Simulation summary

BEEF-vdW gives orthorhombic SnTe5 (Cmcm) (remark: doubtful: it includes the strain energy of another functional's geometry) a formation energy of 0.09 eV/atom. HSE06 gives Al on the Pt site (4-fold site) in tetragonal La2Pt3HfGe4 (P-4m2) (Al doping level: 16.7%) a density of states within about 0.4 eV of the Fermi level of 0.342 states/eV per atom. HSE06 gives a thin (11-20)-oriented layer of Ni2AgIn2 (approx. thickness 9 Å, Au instead of the outermost Ag) a calculated band gap of 0.00 eV. HSE06 predicts that a (110)-oriented surface of tetragonal SnGeO4 (I41md) (slab thickness = 9.2 Å) has a calculated smallest direct gap of 3.622 eV. r2SCAN predicts that Ba2CrNbO6 (Fm-3m) (remark: not the ground state) has a formation energy of -3.09 eV/atom. HSE06 predicts that Te on the Ag site in delafossite AgAlO2 (R-3m) (Te doping level: 25%) has a calculated widest gap near the Fermi level of 2.006 eV and a calculated gap between filled and empty levels of 0.000 eV. Experiment gives undoped AgAlO2 (3-layer polytype, R-3m) a band gap of 3.2 eV (powder, diffuse reflectance). v2-sregTM predicts that a (100)-oriented surface of tetragonal PrMnSi (P4/nmm) (slab thickness = 3.9 Å) has a density of states within about 0.2 eV of the Fermi level of 2.194 states/eV per atom, a spin polarisation near the Fermi level of 53.73 % and a largest spin moment on one atom of 2.860 μB. LDA predicts that S substituting for O in a sheet of Ge2O3 (1 in 18) (remark: doubtful) has an electron affinity of 2.78 eV. PET-OMat-S (machine-learned potential) gives tetragonal TaPtZn2 (P4mm) an elastic constant C44 of 91.65 GPa, a Poisson's ratio (Hill average) of 0.298, a longitudinal speed of sound in a polycrystal of 4.087 km/s, a transverse speed of sound in a polycrystal of 2.194 km/s and an elastic Debye temperature of 292.9 K. r2SCAN gives tetragonal Ga4Si2SeS (I-4) (remark: doubtful: two programs disagree under PBEsol) a mean electron effective mass of 0.27 m_e. LDA gives Cr5Ge3C (P63/mcm) a density of states within about 0.4 eV of the Fermi level of 1.101 states/eV per atom, a spin polarisation near the Fermi level of -0.51 % and a largest spin moment on one atom of 0.212 μB. PBEsol predicts that monoclinic Ta3Mo8 (C2/m) has a density of states within about 0.4 eV of the Fermi level of 0.493 states/eV per atom. HSE06 predicts that a (11-20)-oriented surface of trigonal CoAuIn (P3m1) (slab thickness = 8.9 Å) has a calculated band gap of 0.00 eV. r2SCAN predicts that a thin (110)-oriented layer of HfTiMnRh (ca. 9 Å thick) (remark: doubtful) has a net magnetic moment of 0.32 μB/atom. PBEsol predicts that a (010)-oriented surface of orthorhombic Ca2AuGa (Amm2) (slab thickness = 6.1 Å) has a surface energy of 0.79 J/m2. SOGGA gives AgAu3Hg4Se4 (P-1) (remark: doubtful: the gap is so narrow that the bands may be inverted) a hole mass (harmonic mean over directions) of 0.164 m_e. HSE06 gives N on the O site (site 3 of 3) in orthorhombic SiO2 (Ama2) (sublattice concentration 1/24) a calculated widest gap near the Fermi level of 3.442 eV, a calculated gap between filled and empty levels of 3.011 eV, a net spin moment of the cell of 1 μB and a largest spin moment on one atom of 0.615 μB. When undoped SiO2 (amorphous, fused silica) is measured, the band gap is 9.0 eV (298 K). PBEsol predicts that monoclinic Y6GeTe3Se2 (C2/m) has a lowest optical phonon at the zone centre (negative if imaginary) of 66.80 cm⁻¹. PBEsol predicts that a neutral vacancy on the Ir sublattice (8-fold site) in tetragonal Y5Ir4In (P4/mmm) (40-atom cell, chemical potentials of the pure elements) has a formation energy of 1.16 eV. r2SCAN predicts that S on the O site in orthorhombic YAuOSe (Cmme) (sublattice concentration 1/8) has a lattice constant a of 5.699 Å, a lattice constant b of 5.714 Å, a lattice constant c of 9.547 Å, a mean distance from the doped site to its 4 nearest neighbours of 2.530 Å and a change in volume per atom of 3.318 %. rev-vdW-DF2 gives Se on the S site (site 2 of 4) in trigonal SnPtS4 (P3m1) (sublattice concentration 1/16) a lattice constant a of 3.632 Å, a lattice constant c of 11.20 Å, a mean distance from the doped site to its 3 nearest neighbours of 2.513 Å and a change in volume per atom of 1.134 %. HSE06 predicts that a neutral vacancy on the N sublattice in hexagonal Ta2NbV3N6 (P-6) (36-atom cell, chemical potentials of the pure elements) (remark: doubtful: it includes the strain energy of another functional's geometry) has a formation energy of 3.55 eV. optPBE-vdW predicts that a (110) film of WTiO4 (about 7 Å thick ({100} on the underlying tetragonal axes), with Te for the outermost O) has a density of states within about 0.2 eV of the Fermi level of 0.317 states/eV per atom. HSE06 predicts that tetragonal Al2GeTe (I-42d) has a volume of 26.8 Å³/atom.